formula & symmetry & case & functional & remark & result & lab value \\
\hline
TiTa$_2$C$_3$ & Immm & - & r²SCAN+DMFT at 600 K with a fixed double counting & - & spectral weight on magnetic ions normalised to the total at the poorer edge of the DMFT energy gap, assigned 0 if there is no gap or a broad band sets it 0.00 % & - \\
GdMo$_2$SbO$_9$ & C2/c & - & r²SCAN+U & - & mass per unit volume 4.92 g/cm3; decomposition energy (negative if stable) 13 meV atom⁻¹ & - \\
B2 YIr & - & - & r2SCAN & the magnetic order is undecided & net magnetic moment μ 0.00 μ_B/atom & - \\
AgCr$_2$S$_4$ & Fd-3m & - & r2SCAN & - & elastic shear modulus 23 GPa; modulus of elasticity in tension 63 GPa & - \\
Ti4Ta2C5 & C2/m & (10-1) surface & r2SCAN & - & surface formation energy 2.13 J m-2 & - \\
ScGa$_3$S$_6$ & R3 & - & HSE06 & - & computed band gap 1.99 eV & - \\
ZnBe$_2$Te$_3$ & Cc & - & HSE06+D3 & - & computed band gap 2.61 eV & - \\
TaCo$_4$Be$_3$ & P4/mmm & - & r²SCAN+DMFT at 600 K with a fixed double counting, paramagnetic & - & DMFT gap in the paramagnetic phase 0.0 eV; mass renormalisation factor within DMFT 1.28; linear specific-heat coefficient γ (DMFT, per f.u.) 5.9 mJ/(mol K²); maximum instantaneous local moment along a single axis (DMFT) 1.30 Bohr magnetons; DMFT long-time local moment along one axis in the paramagnetic state, maximum over sites 0.06 Bohr magnetons & - \\
Sr$_3$SnS$_4$ & Pmmm & - & AFQMC on cohesion (against r²SCAN) & - & cohesive energy correction ΔE$_{coh}$ from AFQMC 0.04 eV atom⁻¹ & - \\
CrOF & Pmmn & - & r²SCAN+U+rVV10 & - & mean atomic volume 10.7 A^3/atom & - \\
CsSnSbTe$_3$ & P2$_1$/m & - & r²SCAN+rVV10 & - & mass per unit volume 5.26 g/cm3; decomposition energy (negative if stable) 6 meV atom⁻¹; crystal binding energy relative to isolated atoms 2.95 eV atom⁻¹ & - \\
SrZnSnSe$_4$ & Ama2 & - & the Wannier-Mott model (on r²SCAN's masses and permittivity) & by the Wannier-Mott model & computed exciton binding energy E$_b$ accounted for in the optical band gap 0.07 eV & - \\
MnSn & P6/mmm & - & r2SCAN & - & mean atomic volume 20.1 A^3/atom & - \\
Li$_4$Y$_3$VO$_8$ & C2 & - & r²SCAN+U & - & formation enthalpy -3.00 eV atom⁻¹ & - \\
Cd$_5$OS$_4$ & P2$_1$ & (10-2) slab & r²SCAN+rVV10 & - & surface formation energy 0.62 J m-2 & - \\
ZrTaN & P4/nmm & (001) slab & PBEsol & - & work function φ 3.06 eV & - \\
Y$_5$Ni$_2$As & I4/mcm & - & r2SCAN & - & mass per unit volume 5.74 g/cm3; decomposition energy (negative if stable) 59 meV atom⁻¹; crystal binding energy relative to isolated atoms 4.69 eV atom⁻¹; DOS(E$_F$) 0.78 per eV per atom & - \\
BaCu3O4 & Cmmm & - & r2SCAN & - & K$_0$ 88 GPa & - \\
barite-type CaSO4 & Pnma & - & diffusion Monte Carlo on cohesion (with LDA's fixed nodes) & - & DMC cohesive energy 4.99 eV atom⁻¹ & CaSO4 (Cmcm): cohesive energy 2887.8 kJ/mol (298 K, enthalpy of atomisation at 298.15 K) \\
Cu$_2$FeO$_4$ & Imma & - & r²SCAN+U+rVV10 & - & K$_0$ 168 GPa & - \\
Zr2GeTe & R3m & - & r2SCAN & - & mass per unit volume 7.00 g/cm3; decomposition energy (negative if stable) 23 meV atom⁻¹; crystal binding energy relative to isolated atoms 5.34 eV atom⁻¹; DOS(E$_F$) 0.10 per eV per atom & - \\
CdI2-type SiS$_2$ & P-3m1 & - & the RPA on formation and cohesion (on r²SCAN's orbitals) & - & RPA formation energy -0.69 eV atom⁻¹; E$_{coh}$ (RPA) 4.00 eV atom⁻¹ & SiS2 (Ibam): formation enthalpy -250 kJ/mol (298 K, thermochemical tables), cohesive energy 4.21 eV per atom (heats of formation) \\
BaCuN & C2/c & (001) surface & r2SCAN & - & work function φ 2.02 eV & - \\
CrS & P6$_3$/mmc & - & r2SCAN & - & maximum local moment m$_{max}$ 3.34 Bohr magnetons; saturation magnetization 0.00 T; magnitude of the spin polarization at the Fermi level 0.00 %; energetic preference for ferromagnetism over the lowest-lying alternative ordering -84.7 meV per magnetic atom & CrS (C2/c): ordered moment 3.4 μB (for Cr, 77 K) \\